Calculated properties

DFT-PBE gives AlCuNi (Cm) ([001] axis strained uniaxially by -1.2%) a lattice constant a of 10.85 Å, a lattice constant b of 2.721 Å, a lattice constant c of 5.140 Å, a density of 6.706 g/cm³, a mean distance to the nearest neighbour of 2.479 Å and a shortest distance from Ni to its first shell of neighbours of 2.452 Å.
DFT-PBE gives In3AlP2As2 (R3m) (+0.75% uniaxial strain along [1-100]) a lattice constant a of 4.233 Å, a lattice constant c of 41.24 Å, a density of 4.562 g/cm³, a mean distance to the nearest neighbour of 2.548 Å, a shortest distance from In to its first shell of neighbours of 2.573 Å and a longest distance from In to its first shell of neighbours of 2.685 Å.
PBE+D3(BJ) gives MoS3TeW (P3m1) a lattice constant a of 3.230 Å, a lattice constant c of 12.52 Å, a density of 7.393 g/cm³, a mean distance to the nearest neighbour of 2.461 Å, a shortest distance from Mo to its first shell of neighbours of 2.397 Å and a longest distance from Mo to its first shell of neighbours of 2.702 Å.
DFT-PBE predicts that Hf3P2S3 (P-62m) ((0001)-plane biaxial strain: -3%) has a lattice constant a of 6.893 Å, a lattice constant c of 3.625 Å, a density of 7.723 g/cm³, a mean distance to the nearest neighbour of 2.513 Å, a shortest distance from Hf to its first shell of neighbours of 2.427 Å and a longest distance from Hf to its first shell of neighbours of 2.772 Å.
DFT (r2SCAN) predicts that IMgS2Sc (I-4m2) ((001)-plane biaxial strain: +0.75%) has a lattice constant a of 4.301 Å, a lattice constant c of 14.63 Å, a density of 3.195 g/cm³, a mean distance to the nearest neighbour of 2.563 Å, a shortest distance from S to its first shell of neighbours of 2.434 Å and a longest distance from S to its first shell of neighbours of 2.474 Å.
DFT-PBE predicts that GeO6Si2 (C222) ((001)-plane biaxial strain: -1.5%) has a lattice constant a of 5.090 Å, a lattice constant b of 8.968 Å, a lattice constant c of 5.803 Å, a density of 2.819 g/cm³, a mean distance to the nearest neighbour of 1.634 Å and a shortest distance from O to its first shell of neighbours of 1.617 Å.
DFT-PBE predicts that Ge11Sn (P3m1) has a lattice constant a of 4.115 Å, a lattice constant c of 20.37 Å, a density of 5.099 g/cm³ and a mean distance to the nearest neighbour of 2.517 Å.
DFT-PBEsol predicts that AlGa4InN6 (P3m1) ([0001] axis strained uniaxially by -1%) has a lattice constant a of 3.229 Å, a lattice constant c of 15.68 Å, a density of 5.922 g/cm³, a mean distance to the nearest neighbour of 1.937 Å, a shortest distance from Al to its first shell of neighbours of 1.883 Å and a longest distance from Al to its first shell of neighbours of 1.942 Å.
DFT-PBEsol predicts that Ge5SiSn2 (Pm) has a lattice constant a of 7.178 Å, a lattice constant b of 4.136 Å, a lattice constant c of 13.58 Å, a density of 5.180 g/cm³, a mean distance to the nearest neighbour of 2.492 Å and a β of the conventional cell of 90.07 °.
DFT-PBE predicts that α-beryllium sulfate (P = 4 GPa) has a lattice constant a of 4.369 Å, a lattice constant c of 6.941 Å, a density of 2.634 g/cm³, a mean distance to the nearest neighbour of 1.503 Å, a shortest distance from S to its first shell of neighbours of 1.480 Å and a longest distance from S to its first shell of neighbours of 1.480 Å. Experimentally, BeSO4 (tetragonal, I-4) at ambient pressure has a = 4.493, c = 6.894 Å and a density of 2.443 g/cm³.
rev-vdW-DF2 predicts that B2Ga2N3P (Pmm2) (P = 2 GPa) has a lattice constant a of 3.018 Å, a lattice constant b of 6.174 Å, a lattice constant c of 5.368 Å, a density of 3.886 g/cm³, a mean distance to the nearest neighbour of 1.607 Å and a mean distance from the Ga site to its first shell of neighbours of 1.870 Å.
DFT-PBE predicts that OZr3 (R-3c) ([0001] axis strained uniaxially by +1.5%) has a lattice constant a of 5.634 Å, a lattice constant c of 15.86 Å, a density of 6.619 g/cm³, a mean distance to the nearest neighbour of 2.279 Å, a shortest distance from Zr to its first shell of neighbours of 2.279 Å and a longest distance from Zr to its first shell of neighbours of 2.279 Å. In experiments on unstrained OZr3 (R-3c), a = 5.63, c = 15.592 Å (diffraction).
DFT-PBE predicts that Al3C2Co4 (P4/mmm) has a lattice constant a of 8.157 Å and a lattice constant c of 2.737 Å.
DFT (r2SCAN) gives Mo3Nb3Ti2 (Pmm2) ((010)-plane biaxial strain: -1.2%) a lattice constant a of 4.388 Å, a lattice constant b of 4.713 Å, a lattice constant c of 6.372 Å, a density of 8.345 g/cm³, a mean distance to the nearest neighbour of 2.700 Å and a shortest distance from Nb to its first shell of neighbours of 2.681 Å.
DFT (r2SCAN) predicts that Au2LiZr (Fm-3m) (P = 2 GPa) has a lattice constant a of 6.539 Å, a density of 11.69 g/cm³, a mean distance to the nearest neighbour of 2.831 Å and a mean distance from the Au site to its 8 nearest neighbours of 2.831 Å.
DFT-PBE gives Ge2HfN4O2Si (P1) ([010] axis strained uniaxially by +2%) a lattice constant a of 5.202 Å, a lattice constant b of 5.827 Å, a lattice constant c of 5.694 Å, a density of 4.799 g/cm³, a mean distance to the nearest neighbour of 1.772 Å and a shortest distance from Ge to its first shell of neighbours of 1.793 Å.